According to DFT-PBEsol, V4Pd4AgAu3 (C2) (remark: doubtful) has an average volume per atom of 15 Å³ per atom. According to DFT-r2SCAN, orthorhombic Ti5WGe2Si2 (Cmmm, orthorhombic) has an average volume per atom of 15 Å³ per atom. According to DFT-r2SCAN, cubic HfV (Pm-3m, cubic) has an average volume per atom of 19 Å³ per atom. At the SevenNet-0 (machine-learned potential) level, CaZn3Ga (Fmm2) shows an average volume per atom of 19 Å³ per atom. At the PET-OMat-S+D3(BJ) (machine-learned potential) level, orthorhombic Cu2SiS3 (Imm2, orthorhombic) shows an average volume per atom of 17 Å³ per atom. According to DFT-PBEsol, monoclinic FePdTe4 (P2/m, monoclinic) has an average volume per atom of 23 Å³ per atom. When LaVO4 (P21/c) is measured, the volume is 13.91 Å³/atom (diffraction). At the DFT-HSE06 level, tetragonal LaVO4 (I4_1/a, tetragonal) shows an average volume per atom of 13 Å³ per atom. At the OFR2 level, orthorhombic CdZr3 (Fmmm, orthorhombic) shows an average volume per atom of 22 Å³ per atom. At the DFT-PBEsol level, tetragonal VNi (P4/nmm, tetragonal) shows an average volume per atom of 12 Å³ per atom. At the r2SCAN+rVV10 level, orthorhombic TiMo (Pmmn, orthorhombic) shows an average volume per atom of 16 Å³ per atom. According to DFT-HSE06, rhombohedral HfFeNi4 (R3m, rhombohedral) has an average volume per atom of 13 Å³ per atom. At the DFT-PBEsol level, hexagonal Mg3YCu3 (P6_3/m, hexagonal) shows an average volume per atom of 18 Å³ per atom. At the PET-OMat-S (machine-learned potential) level, tetragonal MgLaPd2Zn (I-4m2, tetragonal) shows an average volume per atom of 21 Å³ per atom. According to DFT-r2SCAN, orthorhombic Hf2Ti2Mn3Ir (Pmmm, orthorhombic) (remark: doubtful) has an average volume per atom of 15 Å³ per atom. According to DFT-PBEsol, tetragonal MnNb5Ge2 (P-4m2, tetragonal) has an average volume per atom of 16 Å³ per atom. According to DFT-PBEsol, tetragonal Zr4Cu4Si3GeAs4 (I-42m, tetragonal) has an average volume per atom of 16 Å³ per atom. At the DFT-r2SCAN level, orthorhombic NbPd2 (Immm, orthorhombic) shows an average volume per atom of 16 Å³ per atom. At the DFT-PBEsol level, tetragonal V2Co2PtNi3 (I4mm, tetragonal) shows an average volume per atom of 12 Å³ per atom. At the PET-MAD-S 1.6 (machine-learned potential) level, monoclinic ordered CdS0.75Te0.25 (Cm, monoclinic) shows an average volume per atom of 28 Å³ per atom. According to optB88-vdW, TiNi5 (F-43m) has an average volume per atom of 12 Å³ per atom. When Rb2PbO3 (Pnma) is measured, the volume is 20.16 Å³/atom (diffraction). According to MACE-MPA-0+D3(BJ) (machine-learned potential), orthorhombic Rb2PbO3 (Pnma, orthorhombic) has an average volume per atom of 20 Å³ per atom. At the DFT-HSE06 level, monoclinic BaSrAg2Au2Sn2Se8 (P2, monoclinic) shows an average volume per atom of 29 Å³ per atom. At the DFT-HSE06 level, monoclinic Ba2CN2I2 (C2/m, monoclinic) shows an average volume per atom of 31 Å³ per atom. At the PET-OMat-S (machine-learned potential) level, orthorhombic Hf2Zn2Ga (Cmmm, orthorhombic) shows an average volume per atom of 18 Å³ per atom. At the DFT-r2SCAN level, monoclinic Ba6Sr5Mg (C2/m, monoclinic) shows an average volume per atom of 58 Å³ per atom. At the DFT-PBEsol level, Hf2AlC MAX phase (P63/mmc) shows an average volume per atom of 16 Å³ per atom. At the rev-vdW-DF2 level, triclinic OsHBr4Cl2 (P-1, triclinic) shows an average volume per atom of 25 Å³ per atom. As measured, Mo (Im-3m) has a volume of 15.57 Å³/atom (diffraction). According to DFT-r2SCAN, cubic Mo (Pm-3n, cubic) has an average volume per atom of 16 Å³ per atom. At the r2SCAN+rVV10 level, triclinic Mg4ZnSSe4 (P1, triclinic) shows an average volume per atom of 25 Å³ per atom. According to DFT-PBEsol, monoclinic In3Ga5Al2As2Sb8 (Pm, monoclinic) has an average volume per atom of 29 Å³ per atom. At the DFT-r2SCAN level, orthorhombic Ni6TiSi3Ge (Amm2, orthorhombic) shows an average volume per atom of 12 Å³ per atom. According to PET-OMat-S (machine-learned potential), monoclinic MnFe2CoNi6 (P2_1/m, monoclinic) has an average volume per atom of 11 Å³ per atom.